Computed values

Q: What does LAK give for a neutral vacant oxygen site (VO) in ilmenite-type MgGeO3 (space group R-3) (40-atom cell, from the pure elements) (remark: doubtful: it includes the strain energy of another functional's geometry)?
A: The formation energy E_f is 5.5 eV.

Task: estimate the PBEsol result for Zr2HfN3 (space group Immm).
Answer: N(E) within ~0.4 eV of EF 0.313 states/eV per atom

Task: estimate the rVV10 result for PbSnSe2Te (space group R3m).
Answer: unit-cell edge length a 4.236 Å and lattice constant c 29.12 Å

Q: What does HSE06@PBE give for the (001) surface of GaAlS3 (space group C2/m) (6.9 Å film)?
A: The calculated band gap is 2.9 eV.

Task: estimate the LDA result for Bi substituting for Se in PdSe2 (space group Pa-3) (6.25% Bi).
Answer: N(E) within ~0.4 eV of EF 0.551 states/eV per atom

Task: estimate the LDA result for the (010) surface plane of Mo2AsP (space group Pmc21) (6.4 Å film) (remark: doubtful: it includes the strain energy of another functional's geometry).
Answer: surface energy 2.6 J/m²

Q: What does PBE+D3(BJ) give for TiHfS2Se2 (space group Pm)?
A: The unit-cell edge length a is 5.841 Å, the unit-cell parameter b is 3.550 Å and the lattice constant c is 6.150 Å.

Task: estimate the PBE+D3(BJ) result for a neutral tellurium self-interstitial (Te_i) in ZrTe2 (space group P-3m1) (27-atom cell, Te-rich).
Answer: formation energy E_f 2.7 eV

Q: What does Stillinger-Weber (force field) give for Zn4SeS2Te (space group Amm2)?
A: The volume per atom is 23 A^3/atom.

Q: What does LDA give for MoTaN2 (space group P-3m1)?
A: The formation energy is -1.1 eV per atom.

Task: estimate the HSE06 result for the (100) surface plane of Ga2NP (space group Pmn21) (7.0 Å film).
Answer: calculated Eg (direct) 2.963 eV

Task: estimate the PBEsol result for the (110) surface of B2 AuZn (space group Pm-3m) (13.5 Å film).
Answer: N(E) within ~0.2 eV of EF 0.313 states/eV per atom

Measurements on TiBaO3 (P4mm) find a = 3.992, c = 4.032 Å (tetragonal perovskite).
Task: estimate the PBE result for tetragonal TiBaO3 (space group P4mm) (remark: doubtful).
Answer: lattice constant c 4.182 Å

Q: What does r²SCAN give for the (010) surface plane of Cd2ZnMg3Te6 (space group Cm) (13.6 Å film)?
A: The average nearest-neighbor distance is 2.723 Å, the slab thickness d between the centres of the outermost atoms is 11.87 Å and the minimum distance between any two atoms is 2.620 Å.

Q: What does PBEsol give for the (110) surface plane of VTiN2 (space group P4/mmm) (8.3 Å film)?
A: The surface energy is 1.3 J/m².

Task: estimate the r²SCAN result for a (010) surface slab of Ru4Nb3Ta (about 12 Å thick (on the ordered crystal's own axes)).
Answer: N(E) within ~0.2 eV of EF 0.809 states/eV per atom

Q: What does PBEsol give for a neutral vacant phosphorus site (VP) in Al2PAs (space group P3m1) (36-atom cell) (remark: doubtful)?
A: The net spin magnetic moment per cell is 0.250 Bohr magnetons and the largest on-site spin moment is 0.016 Bohr magnetons.

Task: estimate the MACE-MPA-0 (machine-learned potential) result for Mo substituting for Ta in TaVC2 (space group R-3m) (1 in 7).
Answer: substitutional energy 1.3 eV

Task: estimate the r²SCAN result for the (100) surface plane of Ni2LuB2C (space group I4/mmm) (5.1 Å film).
Answer: WF 4.3 eV

Q: What does PBEsol give for the (100) surface of PdPtSn8 (space group C222) (12.9 Å film)?
A: The N(E) within ~0.2 eV of EF is 0.528 states/eV per atom.

Q: What does RPBE+D3 give for oxygen replacing nitrogen (ON) in Ca2NH (space group P-3m1) (1 in 9)?
A: The net spin magnetic moment per cell is 1 Bohr magnetons and the largest on-site spin moment is 0.013 Bohr magnetons.

Experimentally, BN (hexagonal (layered), P63/mmc) has a smallest direct gap of 6.42 eV (film, 300 K, photocurrent excitation spectroscopy).
Task: estimate the vdW-DF-cx result for the (110) surface plane of zinc-blende BN (10.2 Å film).
Answer: calculated Eg (direct) 3.045 eV

Experimentally, bulk HgS (P3121) has a band gap of 2.1 eV (red form).
Task: estimate the optB86b-vdW result for the (10-10) surface of cinnabar (HgS) (space group P3221) (11.9 Å film).
Answer: calculated band gap 1.5 eV

Q: What does PBEsol give for a neutral Ga vacancy in Sc3Ga2N5 (space group C2/m) (30-atom cell, from the pure elements)?
A: The formation energy E_f is 5.2 eV.